PBE+rVV10L predicts that an ultrathin sheet of β-GaSe in P63/mmc, no. 194 (layer count 1) has an ionization potential of 5.87 eV. Experimentally, GaSe (P-6m2) has an ionisation energy of 5.4 eV (ultraviolet photoemission in ultrahigh vacuum).
MACE-MPA-0 (machine-learned potential) predicts that the (010) surface of Al2GaAs3 in Imm2 (12.2 Å film) has a surface energy of 0.66 J m⁻².
SevenNet-l3i5+D3(BJ) (machine-learned potential) gives SrBiS2F in P4/nmm, no. 129 a ΔHf of -1.93 eV per atom.
PW91 predicts that the (110) surface of chalcopyrite CdGeAs2 in I-42d (4.2 Å film) has an E_vac − E_CBM of 4.25 eV.
PBE+D3 gives the (100) surface of SnGeO4 in Cmmm (9.7 Å film) (remark: doubtful: it includes the strain energy of another functional's geometry) a surface energy of 1.32 J m⁻².
PET-MAD-S 1.6 (machine-learned potential) predicts that the (0001) face of quartz (SiO2) in P3121, no. 152 (7.3 Å thin film) has a surface energy of 2.54 J m⁻². Experiment gives SiO2 (quartz, P3121) a mean surface energy of 0.78 J/m² (powder).
r2SCAN meta-GGA predicts that substitutional Hf on the Ti site (Hf_Ti) in ordered Zr0.5Ti0.5Si2 in Amm2, no. 38 (1-in-5 replacement) has a DOS near EF (about ±0.4 eV) of 0.248 states/eV per atom.
DFT (PBEsol) predicts that substitutional In on the Zn site (In_Zn) (next to 3 S and 1 Se) in CdZn2S2Se in P3m1, no. 156 (1-in-8 replacement) has an a of 4.018 Å, a length of lattice vector c of 9.830 Å, an average nearest-neighbor distance at the 4-coordinate dopant site of 2.618 Å and a lattice volume change on a per-atom basis of 3.672 %.
DFT (PBEsol) predicts that Ga substituting for Si (site 5 of 7) in Sn2Ge3Si7 in P3m1 (1 in 21) has an a of 3.987 Å, a length of lattice vector c of 19.89 Å, an average nearest-neighbor distance at the 4-coordinate dopant site of 2.470 Å and a lattice volume change on a per-atom basis of 0.174 %.
PBE+D3(BJ) gives the neutral S vacancy (V_S) in a sheet of GeSSe (36-atom simulation cell, with respect to the elemental phases) (remark: doubtful: it includes the strain energy of another functional's geometry) a formation energy of 0.76 eV.
PET-OMAD-S (machine-learned potential) predicts that KNa3 in Fm-3m has a VRH shear modulus G of 1.78 GPa, a Young's modulus (Voigt–Reuss–Hill average) of 4.88 GPa, an enthalpy of mixing ΔH_mix with respect to pure Im-3m potassium and Im-3m sodium of 22.08 meV per atom and a Poisson's ratio (Voigt–Reuss–Hill average) of 0.371.
PET-OMat-S (machine-learned potential) predicts that Ag2As2S3TeSe2 in Cm has a volume of 25.9 Å³ per atom.